First-principles data

## Co<sub>2</sub>Pd (space group #71), (001) biaxial strain, ε = -3%
DFT (PBEsol) results
lattice constant a: 2.512 Å
lattice constant b: 3.390 Å
lattice constant c: 8.182 Å
density: 10.69 g/cm³
mean distance to the nearest neighbour: 2.429 Å
shortest distance from Pd to its first shell of neighbours: 2.512 Å

## W<sub>5</sub>HfSi<sub>9</sub> (space group #42)
DFT (PBE) results
density: 10.37 g/cm³
mean distance to the nearest neighbour: 2.607 Å
lattice constant a: 4.624 Å
lattice constant b: 23.06 Å
lattice constant c: 8.110 Å
mean distance from the Hf site to its 10 nearest neighbours: 2.724 Å

## ZrPtSe4 (space group P2/m)
PET-OMAD-S+D3(BJ) (machine-learned potential) results
shear modulus (Hill average): 24.79 GPa
Young's modulus (Hill average): 63.58 GPa
Poisson's ratio (Hill average): 0.282

## ordered Hf<sub>0.5</sub>Zr<sub>0.5</sub>O<sub>2</sub> (space group #166)
DFT (PBEsol) results
remark: doubtful: it includes the strain energy of another functional's geometry
formation energy: -3.50 eV/atom

## NiZn (space group P4/mmm), on the lattice of PdZn
DFT (PBEsol) results
density of states within about 0.2 eV of the Fermi level: 0.369 states/eV per atom
mean Fermi velocity: 6.639 10⁵ m/s
shear modulus (Hill average): 38.06 GPa
Young's modulus (Hill average): 94.99 GPa
elastic constant C11: 107.8 GPa
elastic constant C12: 28.20 GPa

## WMo3O12 (space group Pm)
DFT (PBEsol) results
hole mass (harmonic mean over directions): 1.717 m_e

## cubic perovskite BaMoO<sub>3</sub>, (110) biaxial strain, ε = +1%
vdW-DF-C09 results
volume: 13.2 Å³/atom

## Cs<sub>3</sub>LaBr<sub>6</sub> (space group #225)
HSE06 hybrid DFT results
calculated band gap: 5.10 eV

## 2H-Si<sub>0.5</sub>Ge<sub>0.5</sub>, uniaxial [0001] strain of -1.2%
Tersoff (force field) results
lowest optical phonon at the zone centre (negative if imaginary): 123.6 cm⁻¹

## ordered Hf<sub>0.75</sub>Ti<sub>0.25</sub>N (space group #221), (111) biaxial strain, ε = +2%
SevenNet-0 (machine-learned potential) results
volume: 11.4 Å³/atom

## ScGa<sub>2</sub>Al<sub>3</sub>N<sub>6</sub> (space group #8)
PET-OMat-S (machine-learned potential) results
remark: without LO-TO splitting
highest zone-center phonon: 740 cm-1

## Cd<sub>6</sub>SSe<sub>5</sub> (space group #12)
PW91 results
volume: 23.1 Å³/atom

## α-cristobalite silicon(IV) oxide (space group #92), under 6 GPa
non-SCC DFTB (tight binding) results
volume: 10.3 Å³/atom
experiment: SiO2 (P41212) at ambient pressure: volume 14.27 Å³/atom (296 K, diffraction)

## Cu2ZnSnS4 (space group I-4)
PET-OMat-S+D3(BJ) (machine-learned potential) results
formation energy: -0.53 eV/atom
experiment: formation enthalpy -468 kJ/mol (at 298 K, by reaction calorimetry from simple sulphides)

## ordered Ga<sub>0.75</sub>Al<sub>0.25</sub>P<sub>0.75</sub>As<sub>0.25</sub> (space group #8)
GW (G0W0@PBE) results
calculated smallest direct gap: 2.407 eV

## epsilon-silver vanadium oxide, uniaxial [001] strain of -1.5%
MACE-MPA-0 (machine-learned potential) results
energy relative to the unstrained cell: 0.602 meV/atom
uniaxial stress, positive in tension: -1.063 GPa

## CCOC (space group #139), (001) biaxial strain, ε = -1%
DFT-LDA results
lattice constant a: 3.745 Å
lattice constant c: 14.66 Å
density: 3.983 g/cm³
mean distance to the nearest neighbour: 2.268 Å
shortest distance from Cu to its first shell of neighbours: 1.872 Å
longest distance from Cu to its first shell of neighbours: 1.872 Å
experiment: unstrained Ca2CuO2Cl2 (tetragonal K2NiF4-type, I4/mmm): a = 3.867, c = 15.041 Å (300 K, diffraction)

## Ba<sub>4</sub>VMo<sub>2</sub>O<sub>12</sub> (space group #12)
PBE+U results
largest spin moment on one atom: 1.020 μB

## L12 Ni<sub>3</sub>Fe
r2SCAN meta-GGA results
remark: doubtful: it includes the strain energy of another functional's geometry
energy relative to the R-3m structure: -119.5 meV/atom

## Sc4InN5 (space group R-3m), +1.5% biaxial strain in the (0001) plane
DFT (PBEsol) results
energy relative to the unstrained cell: 7.128 meV/atom
mean in-plane stress, positive in tension: 6.740 GPa

## ordered BaZr<sub>0.5</sub>Ti<sub>0.5</sub>O<sub>3</sub> (space group #99), (110) biaxial strain, ε = -2%
DFT (PBEsol) results
remark: without LO-TO splitting
highest zone-center phonon: 782 cm-1

## PtNiGa2 (space group P4/mmm)
PET-OMat-S (machine-learned potential) results
volume: 13.9 Å³/atom

## rock-salt calcia (space group #225)
DFT (PBEsol) results
static dielectric constant: 15.4
experiment: static permittivity 12 (NaCl type)

## zinc germanium dinitride (space group #160)
DFT (PBE) results
elastic constant C44: 67.57 GPa

## ordered K<sub>0.5</sub>Li<sub>0.5</sub>TaO<sub>3</sub> (space group #25)
MACE-MPA-0 (machine-learned potential) results
shear modulus (Hill average): 77.99 GPa
Young's modulus (Hill average): 197.1 GPa
Poisson's ratio (Hill average): 0.264
longitudinal speed of sound in a polycrystal: 6.145 km/s
transverse speed of sound in a polycrystal: 3.481 km/s
elastic Debye temperature: 490.1 K

## HfSiC<sub>2</sub> (space group #186)
DFT (PBEsol) results
remark: doubtful: it includes the strain energy of another functional's geometry
formation energy: 0.01 eV/atom

## BaSc<sub>2</sub>SnO<sub>6</sub> (space group #155)
vdW-DF-C09 results
remark: doubtful
hole mass (harmonic mean over directions): 1.833 m_e

## CrGaBr<sub>6</sub>, nanosheet
HSE06 hybrid DFT results
largest spin moment on one atom: 3.055 μB

## Co4AlSiO8 (space group F-43m), -1.2% uniaxial strain along [111]
DFT (PBE) results
volume: 9.9 Å³/atom

## LaBiAl<sub>2</sub>O<sub>6</sub> (space group #132), (001) biaxial strain, ε = -2%
PET-OMat-S (machine-learned potential) results
energy relative to the unstrained cell: 8.790 meV/atom
mean in-plane stress, positive in tension: -6.604 GPa

## LaNiPS (space group #129)
MACE-MPA-0 (machine-learned potential) results
remark: doubtful: it relaxed to a cell whose proportions differ from the given one's by over 8%
formation energy: -1.14 eV/atom

## ZrSnS<sub>2</sub>Se<sub>2</sub> (space group #156), uniaxially strained by +2% along [1-100], zero transverse strain
DFT-LDA results
energy relative to the unstrained cell: 3.650 meV/atom
uniaxial stress, positive in tension: 2.527 GPa